Computed values

Calculations on Hf2MoGa2 (P4/mbm) with DFT (PBEsol) yield a volume of 17.4 Å³/atom. As measured, C2H9N11O8 (C2/c) at ambient pressure has a volume of 9.46 Å³/atom (293 K, diffraction). Calculations on C2H9N11O8 (C2/c) (at 0.5 GPa) with HSE06+D3(BJ) yield a volume of 9.1 Å³/atom. With DFT (r2SCAN), we obtain for Zr3NbFe2 (P4/mmm) (on the lattice of Ti3NbFe2) a bulk modulus of 281 GPa. With r2SCAN+D3(BJ), we obtain for C10H10Fe (P2_1/c) (at 3 gigapascals) a lattice constant a of 5.359 Å, a lattice constant b of 7.690 Å, a lattice constant c of 9.292 Å, a density of 1.934 g/cm³, a mean distance to the nearest neighbour of 1.121 Å and a shortest distance from Fe to its first shell of neighbours of 2.019 Å.